formula	space group	system	functional	result	expt.
GaNb4Se8	F-43m	compare: mixture	RPBE	RPBE band gap 0.00 eV	band gap = 0.12 eV (cubic lacunar spinel (high-temperature phase), single crystal, four-probe dc resistivity)
InTaHf2C2	No. 194	-	r²SCAN	volume per atom 15 Å³ per atom	-